Computed values

Q: What does LAK give for TiNbAlC (space group #187)?
A: The density of states within about 0.2 eV of the Fermi level is 0.315 states/eV per atom.

Q: What does MACE-MPA-0 (machine-learned potential) give for ordered AgTa0.5Nb0.5O3 (space group #83)?
A: The elastic constant C44 is 56.11 GPa.

Q: What does PBEsol give for BeZnO2 (space group #122)?
A: The energy of formation is -2.1 eV per atom.

Q: What does PET-MAD-S 1.6+D3(BJ) (machine-learned potential) give for arsenic triselenide (As2Se3) (space group #12)?
A: The volume is 24 Å³ per atom.
As measured, it has a volume of 23.13 Å³/atom (diffraction).

Q: What does PBE+D3(BJ) give for NbWS2Se2 (space group P-6m2) (+2% biaxial strain in the (0001) plane)?
A: The volume is 20 Å³ per atom.

Q: What does PBEsol give for Co3NiGe4 (space group #146) (+1.6% equibiaxial strain in (0001))?
A: The strain normal to the (0001) plane is -1.167 %.

Task: estimate the rVV10 result for molybdomenite (lead selenite) (+0.8% equibiaxial strain in (001)).
Answer: volume 16 Å³ per atom
Experiment gives unstrained PbSeO3 (P21/m) a volume of 15.93 Å³/atom (diffraction).

Task: estimate the PW91 result for Ba2CaTa3O9 (space group #123) (remark: doubtful).
Answer: density of states within about 0.4 eV of the Fermi level 0.227 states/eV per atom

Q: What does MACE-MPA-0 (machine-learned potential) give for zinc metasilicate (ZnSiO3) (space group #72)?
A: The energy relative to the Cm structure is -283.4 meV/atom.

Task: estimate the PBE result for Ti2PtPdSi4 (space group #6) (uniaxially strained by +1% along [010]).
Answer: density of states within about 0.2 eV of the Fermi level 0.442 states/eV per atom, energy relative to the unstrained cell 0.348 meV/atom and uniaxial stress, positive in tension 0.780 GPa

Q: What does HSE06@PBE give for Ba2ZrSnO6 (space group #123) (+2.4% equibiaxial strain in (110))?
A: The calculated band gap is 4.8 eV.
When unstrained BaZr0.5Sn0.5O3 (alloy, Pm-3m) is measured, the band gap is 4.2 eV (UV-vis diffuse reflectance at room temperature).

Q: What does HSE06@PBE give for AlB3N3P (space group #25)?
A: The calculated smallest direct gap is 2.364 eV.